First-principles data

Calculations on orthorhombic Dy3GaO6 (dysprosium gallium oxide) [Cmc2_1] with HSE06 (remark: 4f levels left out) yield a computed minimum direct band gap of 5.47 eV. With HSEsol, we obtain for tetragonal PbAl2Te4 (lead aluminum telluride) [P4/nbm] a computed electronic band gap of 1.42 eV. Calculations on the (010) surface of orthorhombic Ta3Nb2B6 (tantalum niobium boride) [Cmmm] (slab: large) with RPBE yield a RPBE ΔE_ads(*H) of -0.995 eV. With r²SCAN, we obtain for triclinic Sr5Mo2N7 (strontium molybdenum nitride) [P-1] a V/N of 17.9 Å³ per atom. In the lab, it shows a volume of 17.53 Å³/atom (diffraction).